At the evGW0 from PBE level, hexagonal ScGe$_{2}$Cl$_{6}$F (P-6m2) shows an evGW0 direct band gap of 3.71 eV.
According to evGW0 from PBE, hexagonal ZIS (P3m1) has an evGW0 direct band gap of 1.61 eV. Measurements on ZnIn2S4 (P63mc) find a band gap of 2.46 eV (powder, diffuse reflectance).
According to evGW0 from PBE, double perovskite Ba$_{2}$YSbO$_{6}$ has an evGW0 direct band gap of 6.45 eV.
According to evGW0 from r2SCAN, KCO3 (P-1) has an evGW0 direct band gap of 9.46 eV.
At the evGW0 from PBE level, trigonal Tl$_{4}$V$_{2}$O$_{7}$ (thallium pyrovanadate) (P-3m1) shows an evGW0 direct band gap of 4.61 eV.
At the evGW0 from r2SCAN level, K2ZnBr4 (P21/m) shows an evGW0 direct band gap of 6.78 eV.
At the evGW0 from r2SCAN level, wolframite indium niobate shows an evGW0 direct band gap of 5.42 eV.
At the evGW0 from PBE level, tetragonal Li$_{2}$ZnGeTe$_{4}$ (I-4) shows an evGW0 direct band gap of 2.44 eV.